According to r2SCAN+D4, BaSm2Ti4O12 (#6) has a lattice constant a of 12.160 Å, a lattice constant b of 7.604 Å, a lattice constant c of 22.411 Å and a cell angle β of 90.38 degrees.
At the HSE06 level, LiYF4 (#88) (remark: the highest of several in any direction) shows a LO phonon at Γ of 575 cm⁻¹.
According to HSE06+D3, strontium hexaferrite (SrFe12O19) (remark: D3 may have made this false) has a spin moment of Fe of 3.99 μB and a spin moment of O of 0.39 μB.
At the HSE06 level, OsSe2 (#205) shows a lattice constant a of 5.939 Å. Experimentally, it has a = 5.93 Å (C2 (pyrite type)).
At the HSE06 level, C15b ZrNi5 shows a volume of 12.4 Å³ per atom.
According to HSEsol, Reuss's bound, as under hydrostatic pressure, InVO4-III has a bulk modulus of 86 GPa. Measurements on it find a bulk modulus of 69 GPa (powder, synchrotron X-ray diffraction in a diamond-anvil cell).
According to vdW-DF-cx, In4Te3 (#58) has a lattice constant a of 12.744 Å, a lattice constant b of 15.411 Å and a lattice constant c of 4.484 Å. When it is measured, a = 12.756, b = 15.63, c = 4.441 Å (diffraction, on the paper's own axes).
According to AM05, Reuss's bound, as under hydrostatic pressure, GdFe3(BO3)4 (R32) has a bulk modulus of 156 GPa.
At the PBE0 level, calcite-type GaBO3 (#167) shows a theoretical band gap of 7.01 eV.
At the G0W0 from r2SCAN level, CaZnOS (#186) (structure from r2SCAN relaxation) shows a theoretical band gap of 4.60 eV. In experiments on it, the band gap is 4.27 eV (powder, diffuse reflectance).
At the LAK level, HfRh (Pm-3m) shows a net magnetic moment of 0.00 μB per atom.
According to HSEsol, rock-salt CaTe (#225) has a theoretical band gap of 2.18 eV. In the lab, CaTe (Fm-3m) shows an optical gap of 4.1 eV.
According to B3LYP, K2PdSe10 (#55) (structure from r2SCAN with the rVV10 vdW correction) (remark: it relaxed far from the starting structure) has a theoretical band gap of 1.99 eV.
At the revPBE level, CrOCl (#59) (remark: it relaxed far from the starting structure) shows a formation energy of -1.51 eV per atom. When it is measured, the formation enthalpy is -566.47 kJ/mol (298 K).
According to r2SCAN+rVV10, cubic FeS2 has a lattice constant a of 5.386 Å. In experiments on it, a = 5.418 Å (pyrite).
At the HSE06 level, Bi3(TeO6)(BO3) (#173) (structure from r2SCAN relaxation) shows a theoretical band gap of 4.03 eV.